Calculated properties

Formula; Symmetry; System; Method; Remark; Calculated bandgap energy [eV]; experimental value
AgGaSeS; I2_12_12_1, #24; (001) biaxial strain, ε = -2%; PBEsol; -; 0.6; AgGaSeS (alloy, I-42d): band gap = 2.33 eV (nanostructure, UV-vis absorption edge extrapolation)
HgZnTe2 (mercury zinc telluride); P3m1, #156; -; r2SCAN; -; 0.3; -
Si2GeC; Cm, #8; -1% [010] uniaxial strain; PBEsol; -; 0.0; -
ZnSnPAs; I2_12_12_1, #24; (001) biaxial strain, ε = +1%; HSE06@PBE; -; 0.8; -
Ca2HfZrS6 (calcium hafnium zirconium sulfide); R3, #146; at p = 8 GPa; PBEsol; -; 1.4; -
SnO2 (tin oxide); C2/c, #15; -; LDA; doubtful: it relaxed to a cell whose proportions differ from the given one's by over 8%; 1.0; SnO2 (P42/mnm): band gap = 3.6 eV (n-type)
CuScGaO4 (copper scandium gallium oxide); R3m, #160; -; BLYP; -; 0.0; -
NiAs-type MoN; P6_3/mmc, #194; under uniaxial strain of -4.5% in the [1-100] direction, other dimensions fixed; PBE; -; 0.0; unstrained MoN (P63mc): band gap = 0 eV (a metal, no gap)
CdS (cadmium sulfide); F-43m, #216; cell parameters taken from CdSe; HSE06; -; 1.4; unstrained CdS (sphalerite, F-43m): band gap = 2.42 eV (298 K)
GeSe; -; 2D form; PBE; -; 1.1; -
LiAuSe2 (lithium gold selenide); C2/c, #15; -; PBEsol; -; 0.0; -
La2RuCoO6 (lanthanum ruthenium cobalt oxide); Fm-3m, #225; -; HSE06; -; 0.0; -
K3P; P63/mmc; -; LDA; -; 0.2; -
rock-salt CsCl; Fm-3m, #225; -; PBE+D3; -; 4.7; CsCl (CsCl type, Pm-3m): band gap = 8.3 eV (mostly low-temperature values)
NaCaAsO4; Pnma, #62; (001) biaxial strain, ε = +1.5%; B3LYP; -; 5.7; -
SrSbSe2Br; -; 2D form; PBEsol; -; 0.0; -
TaNb4N5 (tantalum niobium nitride); Amm2, #38; (001) biaxial strain, ε∥ = +1.6%, ε⊥ = 0; PBEsol; -; 0.0; -
Ti2Sn2S5Se3; Pm, #6; -1.6% [100] uniaxial strain; LDA; -; 0.0; -
Ga7P3Sb4; R3m, #160; under uniaxial strain of +2% in the [0001] direction, other dimensions fixed; BLYP+D3(BJ); -; 0.0; -
InAl5N6; Cm; +2.4% biaxial strain in the (100) plane; PBEsol; -; 2.5; -
W2SeTe3; P3m1, #156; -; GW (G0W0 from PBE); doubtful; 1.0; -
NbO2 (niobium oxide); -; 2D form, uniaxial strain of +1.6% parallel to the shortest primitive vector, no Poisson relaxation; rev-vdW-DF2; -; 0.0; -
Sc2InC MAX phase; -; -; optB88-vdW; -; 0.0; -
Ir-Mn compound IrMn; P4/mmm, #123; (001) biaxial strain, ε∥ = +2.4%, ε⊥ = 0; LDA; -; 0.0; -